According to PBE+D3, ordered In0.5Ga0.5S0.5Se0.5 in R3m has a V/N of 25.9 Å³ per atom.
According to Stillinger-Weber (force field), Cd4HgS5 in I-4 has a V/N of 24.9 Å³ per atom.
At the vdW-DF-cx level, Al6Cu2Ru in I4/mmm (P = 4.5 GPa) shows a V/N of 15.9 Å³ per atom.
At the PBE level, smithsonite (ZnCO3) in R-3c shows a V/N of 9.8 Å³ per atom. Experimentally, it has a volume of 9.39 Å³/atom (diffraction).
According to PBE, ZnPb2Te3 in I4/mmm has a V/N of 32.2 Å³ per atom.
At the PBE level, TiPbO3 in I4/mcm (P = 8 GPa) shows a V/N of 12.0 Å³ per atom. Measurements on TiPbO3 (P4mm) at ambient pressure find a volume of 12.67 Å³/atom (158 K, diffraction).
According to PBEsol, InAlS3 in P63/mmc has a V/N of 20.4 Å³ per atom.
At the r²SCAN level, VBiSe4 in Cmcm shows a V/N of 31.3 Å³ per atom.
At the PBEsol level, ordered GeS0.25Se0.75 in Imma shows a V/N of 20.8 Å³ per atom.
According to SevenNet-0 (machine-learned potential), OsZrSr3O7 in I4mm has a V/N of 14.7 Å³ per atom.
At the PBE+rVV10L level, CdCaLi4Si2 in R-3m shows a V/N of 17.0 Å³ per atom.
According to MACE-MPA-0 (machine-learned potential), Bi2TiZr2Mg in Immm (biaxially strained by +1% in the (001) plane) (remark: doubtful: it relaxed to a cell whose proportions differ from the given one's by over 8%) has a V/N of 22.9 Å³ per atom.
According to PBEsol, zinc-blende CdS in F-43m (biaxially strained by -1% in the (001) plane) has a V/N of 24.5 Å³ per atom. Experiment gives unstrained CdS (F-43m) a volume of 24.81 Å³/atom (diffraction).
According to PBE, InCo3N in Pm-3m ([111] axis strained uniaxially by +2%) has a V/N of 11.5 Å³ per atom.
At the PET-OMat-S (machine-learned potential) level, Fe in I4/mmm (remark: doubtful) shows a V/N of 10.3 Å³ per atom. Experimentally, Fe (Im-3m) has a volume of 11.84 Å³/atom (diffraction).
At the PBE level, PtSi in P2_13 shows a V/N of 15.3 Å³ per atom. Experimentally, PtSi (Pnma) has a volume of 14.79 Å³/atom (diffraction).
At the PBEsol level, antiperovskite Ca3PbO in Pm-3m shows a V/N of 22.2 Å³ per atom. When it is measured, the volume is 22.77 Å³/atom (diffraction).
According to MACE-MPA-0 (machine-learned potential), AgBGe in P6_3/mmc (remark: doubtful: it relaxed to a cell whose proportions differ from the given one's by over 8%) has a V/N of 15.3 Å³ per atom.
According to rev-vdW-DF2, WGeSiO6 in P2 (biaxially strained by -1.6% in the (010) plane) has a V/N of 16.7 Å³ per atom.
At the MACE-MPA-0 (machine-learned potential) level, PbSi2 in P3m1 shows a V/N of 26.9 Å³ per atom.
At the r²SCAN level, transjordanite (Ni2P) shows a V/N of 10.9 Å³ per atom. As measured, Ni2P (P-62m) has a volume of 11.17 Å³/atom (diffraction).
At the LDA level, AgAuS in Cmcm shows a V/N of 18.9 Å³ per atom.
According to PET-OMat-S (machine-learned potential), ordered InP0.25As0.5Sb0.25 in R3m has a V/N of 30.5 Å³ per atom.
According to PET-OMat-S (machine-learned potential), Sn8ZnCo in C222 has a V/N of 24.4 Å³ per atom.